DFT results

Crystal & Space group & Case & experiment & Method & Remark & Result \\
\hline
ZrSe2 & R-3m & same cell size and shape as ZrS2 & - & rev-vdW-DF2 & - & density of states within about 0.2 eV of the Fermi level 0.145 states/eV per atom \\
Hf3Ti2Se9Te & P3m1 & -4.5% uniaxial strain along [11-20] & - & r²SCAN+D3(BJ) & - & volume 23.7 Å³/atom \\
WMn2AlB4 & Pmmm & - & - & r2SCAN & - & volume 9.3 Å³/atom \\
NaPbMnH6 & F-43m & - & - & AM05 & - & magnetic moment 0.22 μB/atom \\
Fe2Pd5 & C2/c & -2.4% uniaxial strain parallel to [010] & - & MACE-MPA-0 (machine-learned potential) & - & energy relative to the unstrained cell 4.119 meV/atom; uniaxial stress, positive in tension -3.665 GPa \\
SnGe4Se3Te2 & I4mm & +2% biaxial strain in the (110) plane & - & r2SCAN & - & hole mass (harmonic mean over directions) 0.141 m_e; energy relative to the unstrained cell 6.685 meV/atom; mean in-plane stress, positive in tension 2.060 GPa \\
Co4Ag3 & I4/mmm & - & - & SevenNet-l3i5 (machine-learned potential) & - & lowest optical phonon at the zone centre (negative if imaginary) 51.04 cm⁻¹ \\
HfRh5 & Cmmm & at 2 GPa & - & r2SCAN & - & volume 14.5 Å³/atom \\
Nb3VAu2 & P-1 & - & - & r2SCAN & - & density 11.86 g/cm³; mean distance to the nearest neighbour 2.728 Å; lattice constant a 5.518 Å; lattice constant b 5.522 Å; lattice constant c 7.115 Å \\
Cd2SSe & R-3m & +1.5% shear strain between [1-100] and [11-20] & - & PBEsol & - & energy relative to the unstrained cell 0.425 meV/atom; shear stress 0.439 GPa \\
LuMn2Sn2 & I4/mmm & -1.5% biaxial strain in the (100) plane & - & PBEsol & not the ground state & computed band gap 0.00 eV \\
ordered SnTe0.25S1.75 & P3m1 & - & - & MACE-MPA-0+D3(BJ) (machine-learned potential) & - & lowest optical phonon at the zone centre (negative if imaginary) 67.17 cm⁻¹ \\
NaLiZnTe2 & P3m1 & - & - & GLLB-SC & - & electron effective mass 0.14 m_e \\
Au3Cu7 & C2/m & - & - & PBEsol & - & elastic Debye temperature 276.6 K \\
KBiSn2O6 & R3 & - & - & DSH & - & onset of strong absorption (10 per μm) 5.047 eV; reflectance at 589 nm 11.18 %; refractive index at 589 nm 2.005; extinction coefficient at 589 nm 0.000; refractive index at 193 nm 2.510; extinction coefficient at 193 nm 0.657 \\
scheelite ZrGeO4 & - & -1% (001) biaxial strain & unstrained ZrGeO4 (I41/a): volume 10.41 Å³/atom (diffraction) & rigid-ion Morse (force field) & - & volume 10.4 Å³/atom \\